ordered Cs0.5Rb0.5F [R-3m]
functional: DFT-PBE
lattice parameter a: 4.189 Å
length of lattice vector c: 20.59 Å
crystal density: 4.082 g/cc
mean nearest-neighbour distance: 2.937 Å

SnSiGe8C2 [Cm]
functional: DFT-PBEsol
lattice parameter a: 19.89 Å
lattice constant b: 3.796 Å
length of lattice vector c: 6.579 Å
crystal density: 5.325 g/cc
mean nearest-neighbour distance: 2.208 Å
angle between the a and c axes of the conventional cell: 109.3 deg

CsLaAl2Ge2 [Pmm2], +2.4% equibiaxial strain in (001)
functional: DFT-PBE
lattice parameter a: 4.458 Å
lattice constant b: 5.141 Å
length of lattice vector c: 7.579 Å
crystal density: 4.503 g/cc
mean nearest-neighbour distance: 2.836 Å
shortest center-to-vertex distance in the Al coordination polyhedron: 2.440 Å

TaSnS3Se, nanosheet
functional: DFT-r2SCAN
lattice parameter a: 3.618 Å
lattice constant b: 6.538 Å
mean nearest-neighbour distance: 2.490 Å
thickness t measured between outermost atomic centres: 2.962 Å
shortest center-to-vertex distance in the Ta coordination polyhedron: 2.367 Å
maximum first-shell bond length around tantalum: 2.662 Å

fcc platinum, under 16 GPa
functional: DFT-r2SCAN
lattice parameter a: 3.877 Å
crystal density: 22.23 g/cc
mean nearest-neighbour distance: 2.742 Å
shortest center-to-vertex distance in the Pt coordination polyhedron: 2.742 Å
maximum first-shell bond length around platinum: 2.742 Å
ΔV/V: -4.975 %
experiment: Pt (fcc, Fm-3m) at ambient pressure: a = 3.92 Å; Pt (native platinum, Fm-3m) at ambient pressure: density = 21.5 g/cm³

HfZr3CN3 [R3m], -1.2% equibiaxial strain in (0001)
functional: DFT-PBE
lattice parameter a: 3.221 Å
length of lattice vector c: 32.28 Å
crystal density: 8.696 g/cc
mean nearest-neighbour distance: 2.272 Å
shortest center-to-vertex distance in the N coordination polyhedron: 2.247 Å
maximum first-shell bond length around nitrogen: 2.357 Å

Sr2MgB2O6 [C2/m], +0.75% biaxial strain in the (010) plane
functional: DFT-PBE
lattice parameter a: 9.194 Å
lattice constant b: 5.175 Å
length of lattice vector c: 6.242 Å
crystal density: 4.046 g/cc
mean nearest-neighbour distance: 1.678 Å
shortest center-to-vertex distance in the O coordination polyhedron: 1.384 Å
experiment: Sr2MgB2O6 (C2/m): a = 9.046, b = 5.158, c = 6.103 Å (single crystal, 113 K, single-crystal X-ray diffraction, on the paper's own axes)

Cd3ZnSe4 [P21]
functional: DFT-r2SCAN
lattice parameter a: 7.376 Å
lattice constant b: 6.932 Å
length of lattice vector c: 8.519 Å
crystal density: 5.478 g/cc
mean nearest-neighbour distance: 2.554 Å
angle between the a and c axes of the conventional cell: 90.03 deg